* molybdite (MoO$_{3}$), germanium-for-molybdenum substitution (GeMo), dopant: Ge, 12.5%: r2SCAN+rVV10 total magnetic moment per cell 2 μ_B, largest local spin magnetic moment μ$_{spin}$ 0.844 μ_B
* CdZn$_{3}$STe$_{3}$ (Pmm2): DFT-r2SCAN V/N 27.7 A^3/atom
* TiAl intermetallic (Pmma): DFT-r2SCAN D(E) averaged from about 0.4 eV below to about 0.4 eV above E$_{F}$ 0.931 states/eV per atom
* magnesium tin zinc oxide MgSnZn$_{2}$O$_{4}$ (Cm), (010) facet, 6.7-Å-thick slab: DFT-HSE06 calculated bandgap 3.20 eV
* Sr$_{2}$Ag$_{4}$Zn$_{3}$In intermetallic (C222), mercury-for-zinc substitution (HgZn) (8-fold site), site fraction 1/9: DFT-PBEsol D(E) averaged from about 0.4 eV below to about 0.4 eV above E$_{F}$ 0.475 states/eV per atom
* La$_{2}$Zr$_{2}$O$_{7}$ pyrochlore, sulfur-for-oxygen substitution (SO) (next to 4 La), site fraction 1/28: TPSSh calculated maximum gap around the Fermi energy 5.021 eV, calculated highest occupied to lowest unoccupied eigenvalue gap 5.021 eV
* tungsten aluminum oxide WAlO$_{4}$ (I4$_{1}$/a): DFT-PBEsol D(E) averaged from about 0.4 eV below to about 0.4 eV above E$_{F}$ 0.458 states/eV per atom
* lanthanum rhodium gallium silicide La$_{2}$Rh$_{3}$GaSi$_{4}$ (P$\bar{4}$m2): DFT-r2SCAN lattice parameter a 4.220 Å, c lattice constant 10.05 Å
* CrMo$_{3}$C$_{2}$N$_{2}$ (P3m1), neutral nitrogen-on-carbon antisite (NC) (next to 6 Mo), 32-atom supercell, referenced to the pure elements: DFT-r2SCAN defect formation enthalpy ΔH$_{f}$ -0.82 eV
* TeSe$_{2}$ (R$\bar{3}$m), two-dimensional structure, layer number N = 1: rev-vdW-DF2 ionization energy 5.70 eV
* FeCo$_{8}$Ni$_{3}$ intermetallic (P$\bar{3}$1m), (10$\bar{1}$0) facet, 11.1-Å-thick slab: r2SCAN+rVV10 work function Φ 4.56 eV
* In$_{5}$Ga$_{3}$Te$_{4}$Se$_{4}$ (Cm), two-dimensional structure, layer number N = 1: HSE06+D3(BJ) (remark: doubtful: it includes the strain energy of another functional's geometry) E$_{f}$ -0.25 eV atom⁻¹
* Y$_{3}$Pt$_{2}$PdIn$_{2}$Sn (010) (Amm2), 6.6-Å-thick slab: DFT-PBEsol γ$_{surf}$ 1.60 J m-2
* Zn$_{2}$Ge$_{2}$Sb$_{3}$As (C2): MACE-MPA-0 (machine-learned potential) VRH shear modulus G 17.67 GPa, E$_{VRH}$ 47.35 GPa, highest Gamma-point phonon wavenumber of the calculated cell 221.3 cm-1, excess enthalpy over a mechanical mixture of I$\bar{4}$2d ZnGeAs$_{2}$ and I$\bar{4}$2d ZnGeSb$_{2}$ 8.184 meV/atom, Hill-averaged Poisson ratio 0.340, polycrystalline longitudinal sound velocity 3.691 km/s
* MgPt$_{5}$Pd$_{2}$ intermetallic (C2/m), nickel-for-palladium substitution (NiPd), site fraction 1/8: AM05 (remark: doubtful: it includes the strain energy of another functional's geometry) substitutional energy 0.18 eV
* LaRuNAs (P4/nmm): DFT-HSE06 D(E) averaged from about 0.2 eV below to about 0.2 eV above E$_{F}$ 0.237 states/eV per atom
* ThCr2Si2-type GdIr$_{2}$Si$_{2}$, gallium-for-silicon substitution (GaSi), site fraction 1/10: DFT-r2SCAN (remark: not the ground state) D(E) averaged from about 0.4 eV below to about 0.4 eV above E$_{F}$ 0.304 states/eV per atom, spin polarization ratio near the Fermi energy 3.03 %, total magnetic moment per cell 35.55 μ_B, largest local spin magnetic moment μ$_{spin}$ 7.091 μ_B
* lithium barium calcium phosphide Li$_{2}$BaCaP$_{2}$ (P$\bar{3}$m1), (11$\bar{2}$0) facet, 4.4-Å-thick slab: DFT-HSE06 mean nearest-neighbor separation 2.616 Å, z$_{max}$ − z$_{min}$ of the slab's atomic positions 2.552 Å, shortest nearest-neighbor distance 2.459 Å
* Pb$_{4}$SnSTe$_{4}$ (010) (Cm), 6.9-Å-thick slab: DFT-PBEsol ionization energy 4.41 eV
* Cs2NbSeCl5 (I4mm): DFT-PBEsol calculated maximum gap around the Fermi energy 1.515 eV, calculated highest occupied to lowest unoccupied eigenvalue gap 1.515 eV
* palladium boride Pd$_{2}$B (Pnnm), phosphorus-for-boron substitution (PB), site fraction 1/8: MVS D(E) averaged from about 0.4 eV below to about 0.4 eV above E$_{F}$ 0.242 states/eV per atom
* Ca$_{5}$Mg$_{4}$Y intermetallic (P4/mmm), (101) facet, 11.4-Å-thick slab: DFT-HSE06 work function Φ 3.04 eV
* Ge$_{2}$Si$_{5}$C (010) (Cm), 5.5-Å-thick slab: HSEsol (remark: doubtful: the cells may differ in a second way, such as a distortion that only some of them made, so their differences needn't come from the stated change) EA 4.70 eV
* Hf$_{3}$Zr$_{2}$CN$_{4}$ (I4/mmm): DFT-PBEsol V/N 11.7 A^3/atom
* yttrium nickel phosphide YNi$_{4}$P$_{2}$ (P4$_{2}$/mnm), (001) facet, 3.6-Å-thick slab: DFT-r2SCAN calculated bandgap 0.00 eV
* V12MoW (P-1): PET-OMat-S (machine-learned potential) VRH shear modulus G 24.53 GPa, E$_{VRH}$ 70.38 GPa, highest Gamma-point phonon wavenumber of the calculated cell 253.5 cm-1, excess enthalpy over a mechanical mixture of C2/m V$_{6}$Mo and C2/m V$_{6}$W 0.208 meV/atom, Hill-averaged Poisson ratio 0.434, polycrystalline longitudinal sound velocity 5.255 km/s
* Au$_{3}$Cu$_{8}$ intermetallic (C2/m), neutral gold monovacancy (VAu) (next to 12 Cu), cell size N$_{atoms}$ = 33: HSE12 D(E) averaged from about 0.4 eV below to about 0.4 eV above E$_{F}$ 0.221 states/eV per atom
* CoGa$_{2}$Al$_{6}$ intermetallic (Immm), (110) facet, 13.5-Å-thick slab: DFT-HSE06 (remark: doubtful: it includes the strain energy of another functional's geometry) γ$_{surf}$ 1.00 J m-2
* A15 Cr$_{3}$Ir: DFT-r2SCAN V/N 12.2 A^3/atom [experimental value: volume 12.71 Å³/atom (diffraction)]
* InGaAsSb (P$\bar{4}$m2), tin-for-arsenic substitution (SnAs) (next to 4 Ga), site fraction 1/8: SOGGA (remark: doubtful: it includes the strain energy of another functional's geometry) substitutional energy 0.67 eV
* Ba4PI5 (C2/m), (100) surface, 10.1 Å film: HSE12s ionization energy 5.14 eV
* Heusler TiCo$_{2}$Si (110), 8.0-Å-thick slab: DFT-r2SCAN net magnetization 0.32 μB/atom